DFT results

TiSi3O8 (P3m1)
functional: rigid-ion Morse (force field)
volume: 18.5 A^3/atom

Si2P2S (Cmc21)
functional: GLLB-SC
hole effective mass (harmonic mean over directions): 0.470 m_e

BiSbBr6, isolated sheet
functional: HSE06
computed bandgap: 3.26 eV

HfZr3 (P63/mmc)
functional: PBE
near-Fermi-level density of states (DOS, window half-width ≈ 0.4 eV): 0.998 states/eV per atom

rock salt indium arsenide
functional: PBE
volume: 23.6 A^3/atom
experiment: InAs (F-43m): volume = 27.79 Å³/atom (diffraction)

CdZn2S2Se (Imm2), (100) surface plane, 3.9 Å film
functional: PBEsol
IP: 5.81 eV

indium monosulfide (P63/mmc), isolated sheet, 2 layers
functional: PBEsol+D3(BJ)
electron affinity (EA): 4.69 eV

Na6AuCuO4 (Cmmm)
functional: AM05
electron effective mass: 1.02 m_e